Calculated properties

Compound & Symmetry & Method & Average volume per atom [Å^3/atom] & expt. \\
\hline
Ra3Ba & Pm-3m & DFT-r2SCAN & 72.4 & - \\
Sr3RhSi & P4/nmm & DFT-r2SCAN & 36.6 & - \\
NaLiS & #194 & DFT-r2SCAN & 17.6 & - \\
Hf3Rh5 & Pbam & DFT-r2SCAN & 16.1 & volume 15.90 Å³/atom (diffraction) \\
CdTl2Sb & #129 & DFT-r2SCAN & 29.0 & - \\
BaZnSn3 & #107 & DFT-r2SCAN & 28.7 & - \\
CaNiF6 & #148 & r2SCAN+U & 12.8 & - \\
Rb2GaCl7 & #11 & DFT-HSE06 & 33.9 & - \\
NaLi4CuN2 & #71 & DFT-r2SCAN & 11.6 & - \\
Be2GeO4 & R-3 & r2SCAN+rVV10 & 9.4 & - \\
Sr2PdTiO6 & #148 & DFT-r2SCAN & 12.5 & - \\
Sn2(BF4)F3 & #157 & rev-vdW-DF2 & 15.6 & Sn2(BF4)F3 (P21/c): volume 16.80 Å³/atom (diffraction) \\
rubidium germyl & #160 & DFT-r2SCAN & 18.2 & - \\
RbLiZnSe2 & #156 & r2SCAN+rVV10 & 24.5 & - \\
LaBi2Te2I5 & #6 & HSE06+D3 & 37.9 & - \\
MgZnMo3N5 & #156 & DFT-r2SCAN & 9.8 & - \\